Calculations on Sn2Si3C3 (space group Pm, No. 6) (on the lattice of Ge2Si3C3) with GGA-PBEsol (remark: without LO-TO splitting) yield a highest-frequency Γ mode without LO–TO splitting of 1042 cm⁻¹.
With r²SCAN, we obtain for Sn5S4Te (space group C2/m) (on the lattice of Pb5S4Te) a mean distance to the closest neighbouring atom of 2.783 angstrom and a mean bond length between the Sn site and its 6 nearest neighbours of 3.053 angstrom.
With M06, we obtain for Zn2Cd3SSe4 (space group Imm2, No. 44) (remark: doubtful: the k-mesh, or the interpolation on it, may be too coarse) a calculated minimum vertical band gap of 2.251 eV.
Calculations on PbGe3Si8 (space group P3m1, No. 156) with DFT-LDA yield a formation energy from the elements of 0.1 eV atom⁻¹.
Calculations on Cd2La2Sb2N (space group I4/mmm) with PET-OMAD-S (machine-learned potential) yield a formation energy from the elements of -0.7 eV atom⁻¹.
With r2SCAN+SOC, we obtain for CsRb3Pt2H4 (space group Amm2, No. 38) a formation energy from the elements of -0.3 eV atom⁻¹.
Calculations on Li2ZnSnS4 (space group I-42m, No. 121) with vdW-DF-C09 yield a calculated Eg of 1.7 eV. When Li2ZnSnS4 (Pc) is measured, the band gap is 2.87 eV (powder, diffuse reflectance).
With r²SCAN, we obtain for SrInF6 (space group Fm-3m) (on the lattice of CaInF6) a mean distance to the closest neighbouring atom of 2.050 angstrom and a mean bond length between the Sr site and its 6 nearest neighbours of 2.297 angstrom.
With HSE, we obtain for Sr4ZnCdBi4 (space group Cm, No. 8) a calculated Eg of 0.4 eV.
With GGA-PBEsol, we obtain for YAu2Si2 (space group I4/mmm, No. 139) (+2.25% shear strain between [110] and [001]) a DOS within ~0.2 eV of EF of 0.236 states/eV per atom, an E_strain of 1.868 meV atom⁻¹ and a shear stress component of 1.478 GPa.
With MACE-MPA-0 (machine-learned potential), we obtain for AgH3N3C3O3Cl (space group R3m, No. 160) (remark: without LO-TO splitting) a highest-frequency Γ mode without LO–TO splitting of 3214 cm⁻¹.
With r²SCAN, we obtain for ZrSnTaSe4Te2 (space group Cm, No. 8) a bulk modulus K of 18 GPa.